Calculated properties

Task: estimate the HSE06 hybrid DFT result for Ca5Tm10H4O10F16 (P-3m1, no. 164) (remark: 4f levels left out).
Answer: computed E_g^dir 5.75 eV and computed SOC-corrected band gap 4.99 eV

Q: What does r2SCAN meta-GGA give for Sr3Al2Ge2 (Immm, no. 71)?
A: The D_calc is 3.87 g/cm³, the signed distance to the hull of all other phases (positive above) is -55 meV/atom, the cohesive energy per atom is 3.51 eV per atom and the total DOS at the Fermi energy is 0.27 per eV per atom.

Task: estimate the Boltzmann equation in the hybrid HSE06 result for HgBe4I10 (P1, no. 1) (temperature: 300).
Answer: HSE06 lattice thermal conductivity κ_lat at 300 K, averaged over x, y and z 0.27 W m⁻¹ K⁻¹, lowest principal lattice thermal conductivity (LTC) at 300 K from an HSE06 phonon BTE calculation 0.22 W m⁻¹ K⁻¹, κ_ph anisotropy ratio (max/min, 300 K, HSE06-BTE) 1.54, avg. phonon linewidth/frequency (300 K, BTE, HSE06) 4.50 % and ratio of coherences' conductivity κ_C to total lattice thermal conductivity at 300 K (Boltzmann equation, HSE06) 23.00 %

Q: What does DFT (PBEsol) give for KCa3N12 (P6/mmm, no. 191)?
A: The K_0 is 60 GPa.

Q: What does HSE06 hybrid DFT give for PN2H (I212121)?
A: The volume per atom is 9.9 Å3/atom.

Q: What does r2SCAN meta-GGA give for Ca4Dy2NiAl2O11 (C2/m) (no spin)?
A: The heat of formation is -3.22 eV per atom.

Task: estimate the r²SCAN+rVV10 result for Tl2HgSnTe4 (I-42m).
Answer: volume per atom 32.5 Å3/atom
In experiments on Tl2HgSnTe4 (I-42m), the volume is 31.54 Å³/atom (175 K, diffraction).

Task: estimate the r2SCAN meta-GGA result for Se (P2/c, no. 13).
Answer: volume per atom 30.6 Å3/atom
Experimentally, Se (P21/c) has a volume of 29.25 Å³/atom (150 K, diffraction).

Task: estimate the rev-vdW-DF2 result for (SF3)(BF4) (P213, no. 198).
Answer: volume per atom 19.2 Å3/atom
Measurements on (SF3)(BF4) (Pnma) find a volume of 13.77 Å³/atom (diffraction).

Q: What does r²SCAN+rVV10 give for NaSbSeS (Cc, no. 9)?
A: The magnetic moment is 0.00 Bohr magnetons per atom.

Task: estimate the Boltzmann equation in the hybrid HSE06 result for Pb5Ti5O14 (P1, no. 1).
Answer: ratio of coherences' conductivity κ_C to total lattice thermal conductivity at 300 K (Boltzmann equation, HSE06) 44.10 %, κ_ph anisotropy ratio (max/min, 300 K, HSE06-BTE) 2.27, lowest principal lattice thermal conductivity (LTC) at 300 K from an HSE06 phonon BTE calculation 0.97 W m⁻¹ K⁻¹, avg. phonon linewidth/frequency (300 K, BTE, HSE06) 6.18 % and HSE06 lattice thermal conductivity κ_lat at 300 K, averaged over x, y and z 1.7 W m⁻¹ K⁻¹

Task: estimate the Meep, on r²SCAN result for NaCa3Gd4Ti3Ta4NbO28 (P2/m, no. 10) (gap: own, wavelength: 193, period: 100, width: 30, height: 150).
Answer: wire grid polarizer contrast ratio at 193 nm 26.2 dB and wire grid polarizer transmission (193 nm) 33 %

Task: estimate the r²SCAN+rVV10 result for CuAsTe2 (C2/m).
Answer: magnetic moment 0.00 Bohr magnetons per atom

Q: What does r²SCAN+rVV10 give for AgScS2 (R3m, no. 160)?
A: The shear modulus G is 19 GPa and the E is 53 GPa.

Q: What does rev-vdW-DF2 give for GeAs4 (R-3m, no. 166)?
A: The volume per atom is 20.1 Å3/atom.

Task: estimate the r²SCAN+rVV10 result for a (111)-oriented surface of ThBi2 (P4/nmm, no. 129).
Answer: E_surf 0.86 J/m^2

Q: What does r²SCAN+rVV10 give for Zn4Al2Te5 (I41/amd)?
A: The shear modulus G is 24 GPa and the E is 62 GPa.

Q: What does an optimally tuned hybrid (PBE-based, with a spin-orbit correction) give for Bi3S4Cl (P21/m, no. 11)?
A: The excess of the minimum direct energy gap over E_g as predicted by the optimally tuned hybrid is 0.03 eV.

Task: estimate the r2SCAN meta-GGA result for Cu5Al9TiS20 (Cm, no. 8) (remark: the magnetic order is undecided).
Answer: maximum magnetic moment on an individual atom 0.13 μ_B, net magnetization 0.00 T, Fermi-level spin polarization magnitude 1 % and energy by which FM order is favored over the best competing order 0.0 meV per magnetic atom

Q: What does r²SCANh give for dolomite-type BaTi(BO3)2 (R-3, no. 148)?
A: The ε_s is 16.0.
As measured, it has a static permittivity of 11.5 (ceramic, at microwave frequency).

Q: What does r2SCAN meta-GGA give for LaScSe3 (Pnma, no. 62)?
A: The volume per atom is 25.9 Å3/atom.

Q: What does r2SCAN meta-GGA give for Sr2Mg2Cu3Zn12 (R-3m, no. 166) (spin-orbit: if heavy)?
A: The 300 K resistivity of 8-nm-wide square nanowires from r2SCAN, corrected for spin-orbit interaction where applicable is 31.7 μΩ-cm.

Q: What does linear response in r²SCAN give for Ti4MoN2 (I4/mmm, no. 139) (spin-orbit: if heavy)?
A: The electron-phonon coupling parameter λ_el-ph is 0.73.

Q: What does r²SCAN+rVV10 give for Mg3TeSe2 (Cc, no. 9)?
A: The κ_ph,a (300 K, r2SCAN BTE) is 10.03 W m⁻¹ K⁻¹, the r2SCAN lattice thermal conductivity κ_L in the b direction at 300 K from the phonon Boltzmann equation is 8.70 W m⁻¹ K⁻¹, the c-axis phonon thermal conductivity κ_ph at T = 300 K (Boltzmann transport equation, r²SCAN meta-GGA) is 10.27 W m⁻¹ K⁻¹, the phonon mean-free-path at a normalised accumulated thermal conductivity of 0.5 at 300 K (Peierls–Boltzmann equation, r²SCAN) is 112.9 nm, the average LTC at 300 K excluding isotope scattering, from r2SCAN Boltzmann transport calculations is 10.11 W m⁻¹ K⁻¹ and the four-phonon scattering fraction for heat-carrying modes at 300 K from the Boltzmann transport equation with r2SCAN is 14.0 %.

Q: What does r2SCAN meta-GGA give for Mg2ZnN2 (Ibca, no. 73)?
A: The computed band gap E_g is 1.38 eV.

Task: estimate the r2SCAN meta-GGA result for CaAuGa (Pnma, no. 62).
Answer: intermediate principal plasma energy normalized to the largest 0.96, solar absorptance of a flat surface 40 %, visible light transmittance of a film 10 nm thick 26 %, localized surface plasmon resonance quality factor −ε_1/ε_2 at 300 nm 0.15, spectral reflectance at 300 nm 37 % and 300 nm reflectivity contrast between light polarizations 4 points

Task: estimate the HSE06 hybrid DFT result for CuAuGaAlTe4 (I-4, no. 82).
Answer: volume per atom 28.8 Å3/atom

Task: estimate the HSE06 hybrid DFT result for Zr6CCl12 (R-3, no. 148).
Answer: computed E_g^dir 1.05 eV

Q: What does r2SCAN meta-GGA give for B19 MoIr (Pmma, no. 51)?
A: The volume per atom is 14.7 Å3/atom.
Experiment gives it a volume of 14.64 Å³/atom (diffraction).

Task: estimate the r²SCAN+rVV10 result for Ag3CdIn4 (R-3m, no. 166).
Answer: transport spin polarisation P_t (negative for minority spin) 0.00 %, RMS Fermi velocity v_F,rms 13.45 10⁵ m/s, smallest principal value of the plasma frequency tensor 6.94 eV, resistivity–MFP product 9.4 10⁻¹⁶ Ω m², product of bulk resistivity and mean free path along the most favourable axis 8.2 10⁻¹⁶ Ω m² and highest ρλ among the transport axes 13.5 10⁻¹⁶ Ω m²

Q: What does r2SCAN meta-GGA give for YTh2N3 (P-3m1, no. 164)?
A: The volume per atom is 16.4 Å3/atom.

Task: estimate the a learned potential, on a structure that the potential relaxed and DFT didn't result for Cs4Ti3Te8 (R-3m, no. 166).
Answer: MLIP-relaxed volume (no DFT relaxation) 33.69 Å3/atom, energy of formation ΔE_f from a machine-learned interatomic potential at the geometry optimized with that potential rather than DFT -0.868 eV per atom and MLP-predicted formation energy with respect to competing phases for a structure relaxed by the MLP only, without DFT 158 meV/atom